[HISS] TaVSn2 (I4mm), at 3 GPa: average DOS within approximately ±0.2 eV of the Fermi level = 0.412 states/eV per atom, average band velocity magnitude at E_F = 3.155 10⁵ m/s
[PET-MAD-S 1.6 (machine-learned potential)] vacancy-ordered double perovskite Rb2SnBr6 (Fm-3m), +0.75% biaxial strain in the (001) plane: average volume per atom = 34.4 Å³/atom
[r2SCAN] calcium titanate-type magnesium aluminate, +0.5% uniaxial deformation along [001]: lattice constant a = 2.773 Å, lattice parameter b = 9.158 Å, lattice parameter c = 9.419 Å, density = 3.950 g/cm^3, ⟨d_NN⟩ = 1.901 Å, shortest Mg–X distance (X in the first shell) = 2.017 Å [experiment: MgAl2O4 (Cmcm): a = 2.79, b = 9.213, c = 9.397 Å (single crystal, single-crystal X-ray diffraction, on the paper's own axes); unstrained MgAl2O4 (spinel, Fd-3m): density = 3.58 g/cm³ (transparent ceramic)]
[r2SCAN] Cu3Se2 (R32), on the lattice of Pd3Se2: average DOS within approximately ±0.2 eV of the Fermi level = 1.004 states/eV per atom, Drude plasma energy ħω_p averaged over directions = 2.415 eV, ab-plane unscreened plasma frequency = 2.407 eV, unscreened plasma frequency along c = 2.431 eV, ρ × λ (directional average) = 14.67 10⁻¹⁶ Ω m², bulk resistivity × MFP, basal plane = 16.04 10⁻¹⁶ Ω m²
[optB86b-vdW+U] Mg2Sb2O7 (C2/m): hole effective mass (harmonic mean over directions) = 4.164 m_e
[DSH+SOC] InGa6P7 (R3m), -1% biaxial strain in the (0001) plane: calculated band gap = 1.91 eV
[PBEsol+D3(BJ)] CaCsSbCl6 (P312): calculated band gap = 3.53 eV
[BEEF-vdW] cubic antiperovskite Ca3GeO (remark: without LO-TO splitting): highest phonon wavenumber at q = 0 (without LO–TO splitting) = 319 cm^-1
[PBEsol] CuAuCo (P3m1), (11-20) plane strained biaxially by +3%, remaining dimensions unchanged (remark: without LO-TO splitting): highest phonon wavenumber at q = 0 (without LO–TO splitting) = 216 cm^-1
[PBEsol+SOC] D019 Co3Mo: net magnetic moment μ = 0.23 Bohr magnetons per atom
[HSE06+BSE] CoSrO6Br (P312), -1% uniaxial deformation along [0001]: binding energy E_b of the lowest-energy direct exciton = 1.072 eV, optical gap (lowest bright exciton) = 2.265 eV
[HISS] SnCdPbS3 (P3m1): average volume per atom = 23.6 Å³/atom
[BEEF-vdW] TcRbF6 (Fm-3m), under biaxial strain of +1% in the (110) plane: strain energy per atom = 0.039 meV per atom, average in-plane normal stress (+ tensile, − compressive) = 0.168 GPa
[MACE-MPA-0+D3(BJ) (machine-learned potential)] RbNa2SbO4 (I-42m): lowest q = 0 optical phonon frequency ν_opt (minus sign if imaginary) = 98.09 cm^-1
[PET-MAD-S 1.6+D3(BJ) (machine-learned potential)] Cd2HgZn3S6 (P3m1): elastic stiffness constant C44 = 16.82 GPa, Hill-averaged Poisson ratio = 0.360, longitudinal sound velocity v_l (polycrystalline) = 4.307 km/s, shear sound speed (polycrystalline) = 2.014 km/s, elastic Debye temperature θ_D = 240.5 K
[r2SCAN] MgLaY (I4mm), +2.25% shear strain between [110] and [001] (remark: without LO-TO splitting): highest phonon wavenumber at q = 0 (without LO–TO splitting) = 223 cm^-1
[PET-MAD-S 1.6 (machine-learned potential)] Sn2CdPb2S5 (R-3m), under biaxial strain of -0.75% in the (0001) plane: strain energy per atom = 0.692 meV per atom, average in-plane normal stress (+ tensile, − compressive) = -0.602 GPa
[PET-MAD-S 1.6 (machine-learned potential)] Cr6O (P-31m): lowest q = 0 optical phonon frequency ν_opt (minus sign if imaginary) = -97.09 cm^-1
[LDA] In2GaP3 (Imm2): calculated min. direct gap = 0.749 eV
[PBEsol+D3(BJ)] NiAs-type AlAs (P63/mmc) (remark: doubtful): average DOS within approximately ±0.4 eV of the Fermi level = 0.264 states/eV per atom
[PBEsol] Hf2MoSiC4 (P3m1), +2.25% uniaxial strain along [1-100], other dimensions held: lowest q = 0 optical phonon frequency ν_opt (minus sign if imaginary) = 30.55 cm^-1
[B1WC] Tl2RbGd3S6 (C2/m) (remark: doubtful: it includes the strain energy of another functional's geometry): enthalpy of mixing ΔH_mix from the R-3m end members GdTlS2 and GdRbS2 = -2.505 meV per atom
[r2SCAN] Au4Al3 (Immm), on the lattice of Pd4Al3: lowest q = 0 optical phonon frequency ν_opt (minus sign if imaginary) = 52.67 cm^-1
[r2SCAN] SnMoW (I4/mmm): E_form = 0.04 eV per atom
[HSE06] Hg2SeS (C2/m): E_form = -0.16 eV per atom
[rVV10] CdHg3O4 (Pm): calculated min. direct gap = 0.960 eV
[WC] β-lithium antimonide: calculated band gap = 0.74 eV [experiment: band gap = 1.25 eV (β)]
[MACE-MPA-0 (machine-learned potential)] BSi2As (I-42d), under biaxial strain of -0.5% in the (100) plane: strain energy per atom = 0.317 meV per atom, average in-plane normal stress (+ tensile, − compressive) = -0.626 GPa
[PBEsol] KSrP (R-3m): B_0 = 28 GPa
[HSE06] ordered LaYP0.5Sb0.5Bi (P2/m), (100) plane strained biaxially by +2.4%, remaining dimensions unchanged: average DOS within approximately ±0.2 eV of the Fermi level = 0.083 states/eV per atom, strain energy per atom = 15.03 meV per atom, average in-plane normal stress (+ tensile, − compressive) = 3.049 GPa
[r2SCAN+D3(BJ)] WRb3O3F3 (R3), strained +1.5% in shear between [1-100] and [11-20]: calculated band gap = 5.02 eV
[PBEsol] Zn3Ni2Y (P6/mmm): B_0 = 122 GPa